{"formula": "hexagonal Ga2Y", "sg": "P6/mmm", "xc": "GGA-PBEsol", "remark": "without LO-TO splitting", "ω_max(Γ) [cm⁻¹]": 275}
{"formula": "orthorhombic GeSiO4", "sg": "Cmmm", "case": "on the lattice of SnSiO4", "xc": "SevenNet-l3i5 (machine-learned potential)", "remark": "without LO-TO splitting", "ω_max(Γ) [cm⁻¹]": 707}
{"formula": "WC", "sg": "Fm-3m", "xc": "GGA-PBE", "remark": "without LO-TO splitting", "ω_max(Γ) [cm⁻¹]": 406}
{"formula": "orthorhombic TiSi", "sg": "Cmmm", "case": "+4.5% biaxial strain in the (010) plane", "xc": "GGA-PBEsol", "remark": "without LO-TO splitting", "ω_max(Γ) [cm⁻¹]": 328}
{"formula": "Al3Sn", "sg": "I4/mmm", "xc": "PBE+D3(BJ)", "remark": "without LO-TO splitting", "ω_max(Γ) [cm⁻¹]": 253}
{"formula": "wurtzite MgTe", "sg": "P63mc", "case": "started as wurtzite", "xc": "GGA-PBE", "remark": "without LO-TO splitting", "ω_max(Γ) [cm⁻¹]": 255}
{"formula": "ZrTi7N4", "sg": "Amm2", "xc": "GFN1-xTB (tight binding)", "remark": "without LO-TO splitting", "ω_max(Γ) [cm⁻¹]": 408}
{"formula": "monoclinic PbNa2GeS4", "sg": "C2/m", "xc": "GGA-PBEsol", "remark": "without LO-TO splitting", "ω_max(Γ) [cm⁻¹]": 266}
{"formula": "tetragonal ZrNbC2", "sg": "P4/mmm", "xc": "PET-MAD-S 1.6 (machine-learned potential)", "remark": "without LO-TO splitting", "ω_max(Γ) [cm⁻¹]": 601}
{"formula": "hexagonal BN", "sg": "P63/mmc", "case": "+2% biaxial strain in the (0001) plane", "xc": "rVV10", "remark": "without LO-TO splitting", "ω_max(Γ) [cm⁻¹]": 1221, "experiment": "unstrained BN (hexagonal, AA' stacking, P63/mmc): highest zone-centre phonon 1366 cm⁻¹ (Raman spectroscopy)"}
{"formula": "trigonal AlGaNP", "sg": "P3m1", "case": "at 6 GPa", "xc": "GGA-PBEsol", "remark": "without LO-TO splitting", "ω_max(Γ) [cm⁻¹]": 716}
{"formula": "cubic IrMoSi", "sg": "F-43m", "xc": "GGA-PBEsol", "remark": "without LO-TO splitting", "ω_max(Γ) [cm⁻¹]": 298}